PBEsol run on InHf (010) (Pnma, #62), 6.1 Å film finished: surface energy = 1.48 J/m2
PBEsol run on GeSb2Se2Te2 (10-11) (R-3m, #166), 3.5 Å film finished: surface energy = 0.42 J/m2
PBE run on L1₁-ordered CuPt (11-20), 4.1 Å film finished: mean nearest-neighbor separation = 2.593 Å, separation of the film's two opposite outermost atomic planes = 2.630 Å, minimum atomic pair distance r_min = 2.517 Å
LDA run on L10 PdAu (P4/mmm), (110) surface, 8.0 Å film finished: surface energy = 1.98 J/m2
HSE06 run on ordered Si0.5Ge0.5 (100) (I-4m2, #119), 7.9 Å film, hydrogen-capped finished: calculated band gap = 1.84 eV [observed: Si0.5Ge0.5 (alloy, amorphous): optical gap = 1.43 eV (film, hydrogenated a-Si,Ge:H, about 50 at.% Ge, magnetron sputtered, Tauc plot)]
r²SCAN run on Rb2O (10-11) (R-3m, #166), 18.2 Å film (remark: doubtful: it includes the strain energy of another functional's geometry) finished: surface energy = 0.21 J/m2
vdW-DF-cx run on ordered MgS0.5Se0.5 (C2/m, #12), Br_S, under -2.4% of biaxial strain in the (11-20) plane ({110} on the underlying cubic axes), 1 in 9 (remark: doubtful: it includes the strain energy of another functional's geometry) finished: substitution energy E_sub = 1.87 eV
r²SCAN run on Sc2O3 (0001) (R-3c, #167), 7.2 Å film finished: conduction band minimum below the vacuum level = 3.37 eV
PBEsol run on GaAlN2 (P3m1), (11-20) surface, 6.3 Å film finished: conduction band minimum below the vacuum level = 3.65 eV
PBE run on CdZn2S2Se (Imm2), Cl substituting for Se, 1 in 5 finished: calculated largest energy gap near the Fermi level = 1.141 eV, calculated electronic gap between occupied and empty levels = 0.000 eV
LDA run on NbVS4 (Cmmm, #65) (remark: doubtful: it includes the strain energy of another functional's geometry) finished: E_f = -1.01 eV/atom
PBEsol run on TiGe2O6 (C2, #5) finished: E_f = -2.15 eV/atom
PBEsol run on In3Ni2 (10-10) (P-3m1, #164), 3.8 Å film finished: work function Φ = 4.27 eV
PBE+D3(BJ) run on SnSSe (P63mc, #186), As_Se, under +1.6% of biaxial strain in the (0001) plane (on the ordered crystal's own axes), 1 in 8 finished: lattice parameter a = 3.814 Å, c = 11.18 Å, average distance from the dopant site to its 3 nearest neighbors = 2.709 Å, relative change in volume per atom = -3.186 %
SevenNet-0 (machine-learned potential) run on SnPb4Se5 (C2/m, #12), neutral Sn_Se (site 2 of 3), 30-atom cell, from the pure elements finished: defect formation enthalpy ΔH_f = 1.61 eV
MACE-MPA-0 (machine-learned potential) run on ferroelectric LiNbO3 (R3c) finished: atomic volume = 11.2 Å3/atom [observed: volume = 10.61 Å³/atom (293 K, diffraction)]
r²SCAN run on PtTiSi (Pnma, #62), neutral Vac_Ti, 24-atom cell finished: calculated electronic gap between occupied and empty levels = 0.000 eV
PBE run on GaAl2Sb3 (P3m1) finished: E_f = -0.16 eV/atom
PET-OMat-S+D3(BJ) (machine-learned potential) run on wurtzite HgS finished: atomic volume = 26.0 Å3/atom [observed: HgS (F-43m): volume = 25.05 Å³/atom (diffraction)]
HSE06@PBE run on InS (P63/mmc, #194), two-dimensional (2D) nanosheet, 2 layers finished: IP = 6.59 eV
PBE run on HfSiO4 (I41/amd), neutral Si vacancy, 36-atom cell finished: average displacement of first-nearest-neighbor atoms away from the defect site = 0.079 Å, maximum host-atom displacement Δr_max = 0.107 Å
PET-OMAD-S (machine-learned potential) run on Hf3Ge2 (100) (P4/mbm, #127), 10.6 Å film finished: surface energy = 2.16 J/m2
PBE run on O3-CrKS2 finished: E_f = -1.08 eV/atom
PET-MAD-S 1.6 (machine-learned potential) run on In2GaSb2Bi (Imm2), (010) surface, 9.2 Å film finished: surface energy = 0.44 J/m2